Calculated properties

According to DFT (PBE), Ta5Cu3Si5 in Cm, no. 8 has a V/N of 15 Å3/atom.
At the r²SCAN+rVV10 level, YCrBr in P-3m1, no. 164 shows a V/N of 26 Å3/atom.
According to DFT (r2SCAN), Li2CaRu3P3 in P4/nmm, no. 129 has a V/N of 16 Å3/atom.
At the DFT (r2SCAN) level, LaTiNbO6 in P312 shows a V/N of 14 Å3/atom.
At the DFT (r2SCAN) level, CsCuF3 in C2/c shows a V/N of 18 Å3/atom.
At the DFT (r2SCAN) level, LaRuC2 in Cmcm, no. 63 shows a V/N of 14 Å3/atom.
According to r²SCAN+rVV10, Se4S5 in C2, no. 5 has a V/N of 26 Å3/atom.
According to DFT (r2SCAN), cobalt diboride in Pnma, no. 62 has a V/N of 8 Å3/atom.
At the DFT (r2SCAN) level, Ca3Al2Si2 in Immm, no. 71 shows a V/N of 24 Å3/atom. Experiment gives it a volume of 23.85 Å³/atom (diffraction).
At the r²SCAN+rVV10 level, Sc(OH)2Br in Pna2_1, no. 33 shows a V/N of 13 Å3/atom.
According to r²SCAN+rVV10, Pb2PtI6 in P2_1/c, no. 14 has a V/N of 39 Å3/atom.
At the DFT (PBE) level, TiVTe in F-43m shows a V/N of 20 Å3/atom.
According to r²SCAN+U, Gd2Ge2WSiO12 in C2, no. 5 has a V/N of 12 Å3/atom.
At the DFT (r2SCAN) level, CaC2-type barium dioxide (spin polarisation off) shows a V/N of 17 Å3/atom. As measured, BaO2 (I4/mmm) has a volume of 16.52 Å³/atom (diffraction).
At the DFT (PBE) level, DyAu4In in F-43m, no. 216 shows a V/N of 21 Å3/atom.
At the r²SCAN+U level, CaVF6 in Fm-3m, no. 225 shows a V/N of 17 Å3/atom.